Simulation summary

We ran HSE12 on Ga5InSe2S4 in Cm, #8 and found that its calculated VBM–CBM gap is 2.4 eV.
We ran hybrid DFT (HSE06) on a (110)-oriented surface of AlCuPt in F-43m, #216 (film thickness 4.1 Å) and found that its calculated VBM–CBM gap is 0.0 eV.
We ran HSE12 on RuTiPb2O6 in Pm, #6 (remark: doubtful: the k-mesh, or the interpolation on it, may be too coarse) and found that its calculated VBM–CBM gap is 0.4 eV.
We ran HSE12 on Mg3Sc3Pd2Au in P-62m and found that its calculated VBM–CBM gap is 0.0 eV.
We ran hybrid DFT (HSE06) on the (010) surface of HfPdSi in P21/m (7.8 Å film) and found that its calculated VBM–CBM gap is 0.0 eV.
When the (111) surface of Ba2MgH6 in Fm-3m (18.4 Å film) is calculated with hybrid DFT (HSE06), the calculated VBM–CBM gap is 3.5 eV.
We ran hybrid DFT (HSE06) on a (001) film of Sc2TaNbGe2 (about 15 Å thick, with Zr for the outermost Sc) and found that its calculated VBM–CBM gap is 0.0 eV.
When a (010)-oriented surface of IrFe2 in Cmcm, #63 (film thickness 13.2 Å) is calculated with hybrid DFT (HSE06) (remark: not the ground state), the calculated VBM–CBM gap is 0.0 eV.
When a (100)-oriented surface of AgMgRbTe2 in I-4m2, #119 (film thickness 11.2 Å) is calculated with HISS+SOC, the calculated VBM–CBM gap is 1.6 eV.
We ran hybrid DFT (HSE06) on BiMoF6 in R-3, #148 and found that its calculated VBM–CBM gap is 3.5 eV.
We ran AM05 on AlRbF2Cl2 in P4/mmm, #123 and found that its calculated VBM–CBM gap is 5.0 eV.
We ran DFT (r2SCAN) on the (100) surface of RuWO5 in Pmma (7.7 Å film) and found that its calculated VBM–CBM gap is 0.0 eV.
When a freestanding sheet of 2H-MoSSe (number of layers: 3) is calculated with DFT (LDA), the calculated VBM–CBM gap is 0.2 eV. In experiments on MoSSe (P3m1), the band gap is 1.96 eV (film, 1 layer, 13 K, scanning tunnelling spectroscopy).
When a (010)-oriented surface of WTa11 in Cmmm, #65 (film thickness 13.9 Å) is calculated with hybrid DFT (HSE06), the calculated VBM–CBM gap is 0.0 eV.
We ran HSEsol on RuCeAsO in P4/nmm, #129 and found that its calculated VBM–CBM gap is 0.0 eV.
We ran DFT-PBEsol on a (110)-oriented surface of ZnMoZrHf in P4mm, #99 (film thickness 11.9 Å) and found that its calculated VBM–CBM gap is 0.0 eV.
When the (010) surface of Y3GeTe2 in C2/m (6.3 Å film) is calculated with DFT-PBEsol, the calculated VBM–CBM gap is 0.0 eV.
We ran HISS on ordered In0.8Ga0.2 in P-1, #2 and found that its calculated VBM–CBM gap is 0.0 eV.
When HfTeHI in R3m is calculated with HISS+SOC, the calculated VBM–CBM gap is 2.0 eV.
When a (110)-oriented surface of CuPdYLa in F-43m, #216 (film thickness 5.0 Å) is calculated with DFT-PBEsol, the calculated VBM–CBM gap is 0.0 eV.
When NbTi5 in P2/m, #10 is calculated with vdW-DF2, the calculated VBM–CBM gap is 0.0 eV.
We ran hybrid DFT (HSE06) on a (11-20)-oriented surface of Cu2YLaO4 in P-3m1, #164 (film thickness 9.2 Å) and found that its calculated VBM–CBM gap is 3.4 eV.
We ran DFT (r2SCAN) on a (010)-oriented surface of LuO2 in C2/m, #12 (film thickness 3.6 Å) and found that its calculated VBM–CBM gap is 3.2 eV.
We ran HSE06+D3(BJ) on TaNbWVS8 in Pmm2 and found that its calculated VBM–CBM gap is 0.0 eV.